PET-OMAD-S (machine-learned potential) predicts that wurtzite-derived Mg2SbN3 has a shear modulus (Hill average) of 58.99 GPa, a Young's modulus (Hill average) of 151.8 GPa, a Poisson's ratio (Hill average) of 0.287, a longitudinal speed of sound in a polycrystal of 6.748 km/s, a transverse speed of sound in a polycrystal of 3.690 km/s and an elastic Debye temperature of 513.6 K.
r²SCAN predicts that tetragonal Nb-Pd compound Nb2Pd (space group P4/nmm) (at the lattice parameters of V2Pd) has a mean distance to the nearest neighbour of 2.580 Å and a mean distance from the Nb site to its 8 nearest neighbours of 2.632 Å.
GGA-PBEsol gives K2LiSb (space group R3m) a bulk modulus of 12 GPa.
PBE0 predicts that cubic radium titanium oxide (RaTiO3) (space group Pm-3m) has a calculated band gap of 3.76 eV.
GGA-PBEsol predicts that half-Heusler ZrPtSn (uniaxially strained by +1.5% along [001]) has a lowest optical phonon at the zone centre (negative if imaginary) of 164.8 cm⁻¹.
r²SCAN gives tetragonal Ca4BiTe2Cl (space group I4/mmm) a calculated band gap of 1.44 eV.
HISS predicts that tetragonal Rh-Pd-Zn-Al compound RhPdZnAl (space group P4mm) (pressure: 3 GPa) has a volume of 13.3 Å³ per atom.
r²SCAN predicts that wurtzite AlP (space group P63mc) (+2% (0001) biaxial strain, out-of-plane dimension fixed) has a calculated band gap of 2.25 eV. Experimentally, unstrained AlP (zincblende, F-43m) has a band gap of 2.45 eV (298 K, indirect).
PET-OMat-S (machine-learned potential) gives LaYGa2Al2 (space group P-3m1) a shear modulus (Hill average) of 38.34 GPa, a Young's modulus (Hill average) of 95.05 GPa, an elastic constant C11 of 146.4 GPa, an elastic constant C12 of 30.36 GPa, an elastic constant C13 of 52.29 GPa and an elastic constant C33 of 53.28 GPa.
LC-ωPBE gives anticotunnite Li2O (+1.6% strain along [100], no Poisson relaxation) a calculated smallest direct gap of 13.13 eV.
GGA-PBEsol predicts that CeZrPd2Sb2 (space group C2/m) (+3% uniaxial strain along [11-20]) has a highest zone-centre vibration of the computed cell of 190.7 cm⁻¹, a largest spin moment on one atom of 0.718 μB, an energy relative to the unstrained cell of 7.393 meV/atom and a uniaxial stress, positive in tension of 3.776 GPa.
LDA gives ZnCdGeSe4 (space group I-4) a bulk modulus of 39 GPa.
optB88-vdW gives cubic Si3N4 ([001], [110] shear strain component = +5.4%) a calculated band gap of 2.83 eV. When unstrained Si3N4 (cubic spinel, Fd-3m) is measured, the band gap is 4.8 eV (powder, soft X-ray absorption and emission spectroscopy).
HSE06 gives B2 RuAl (space group Pm-3m) ([001], [110] shear strain component = +1.5%) a calculated band gap of 0.00 eV. As measured, unstrained RuAl (Pm-3m) has a band gap of 0 eV (metallic, no gap).
GGA-PBEsol gives orthorhombic zirconium titanium vanadium arsenide (Zr2TiVAs2) (space group Immm) a density of states within about 0.4 eV of the Fermi level of 0.535 states/eV per atom and a highest zone-centre vibration of the computed cell of 332.7 cm⁻¹.
rev-vdW-DF2 gives HfZrTiSe5S (space group Cm) (remark: doubtful: it includes the strain energy of another functional's geometry) a formation energy of -1.35 eV per atom.